Computed values

Task: estimate the r2SCAN+rVV10 result for Sc4Bi2O (space group I4/mmm).
Answer: shear modulus of elasticity 39 GPa and E 101 GPa

Q: What does r2SCANh give for lithium niobium oxide (Li2Nb4O11) (space group Cc, no. 9) (no spin)?
A: The computed E_g is 4.25 eV.

Q: What does r2SCAN+rVV10 give for holmium scandium oxide (HoScO3) (space group Pnma, no. 62)?
A: The atomic volume is 12.0 Å3/atom.
As measured, it has a volume of 12.26 Å³/atom (diffraction).

Task: estimate the DFT (r2SCAN) result for the (100) face of calcium zinc aluminum oxide (Ca3ZnAl4O10) (space group Pca2_1, no. 29).
Answer: γ_surf 1.50 J/m^2

Task: estimate the DFT (r2SCAN) result for the boron interstitial in zirconium aluminum carbide (ZrAl4C4) (space group P-3m1, no. 164).
Answer: B binding energy (one added atom) 0.35 eV, change in cell volume induced by one extra boron atom 1.1 Å³ and change in total cell magnetisation on addition of one boron atom 0.00 Bohr magnetons

Q: What does band alignment in G0W0 (on r2SCAN's bands) give for the (11-20) face of ZnGaPS (space group R3m, no. 160)?
A: The G₀W₀ ionisation potential (IP) is 6.49 eV and the electron affinity χ at the G_0W_0 level is 3.47 eV.

Q: What does hybrid DFT (HSE06) give for gallium aluminum oxide (Ga3AlO6) (space group Cm, no. 8)?
A: The computed E_g is 4.61 eV.
In the lab, Al0.5Ga1.5O3 (alloy, monoclinic beta, C2/m) shows a band gap of 5.15 eV (film, XPS energy loss onset).

Q: What does hybrid DFT (HSE06) give for calcium manganese tin oxide (Ca47MnSn16O16) (space group I4/mmm, no. 139)?
A: The computed E_g is 0.31 eV.

Task: estimate the DFT (r2SCAN) result for intermetallic LaMgAl4 (space group F-43m, no. 216).
Answer: surface energy of the most stable facet and termination 0.78 J/m^2

Task: estimate the r2SCAN+D4 result for orthorhombic SiAs2 (space group Pbam).
Answer: vacuum potential step across an isolated monolayer 0.00 eV

Task: estimate the r2SCAN+rVV10 result for the (100) face of Zn2Sn2SbP3 (space group C2, no. 5).
Answer: γ_surf 0.82 J/m^2

Task: estimate the DFT (r2SCAN) result for the (001) surface of HfCuGe (space group Pnma).
Answer: E_vac − E_F 4.54 eV

Q: What does DFT (r2SCAN) give for lanthanum ruthenium antimonide (La5Ru19Sb12) (space group P-62m, no. 189)?
A: The atomic volume is 19.4 Å3/atom.

Task: estimate the r2SCAN+rVV10 result for Sc3AlSi2 (space group Immm).
Answer: atomic volume 18.6 Å3/atom

Task: estimate the hybrid DFT (HSE06) result for pyrochlore Y2Ti2O7 (space group Fd-3m, no. 227).
Answer: computed E_g 4.55 eV

Task: estimate the DFT (r2SCAN) result for intermetallic Pu2Ni2In (space group P4/mbm, no. 127).
Answer: density 12.06 g/cc, formation energy with respect to competing phases 14 meV/atom, crystal binding energy relative to isolated atoms 3.98 eV/atom and electronic density of states at the Fermi level N(E_F) 0.90 per eV per atom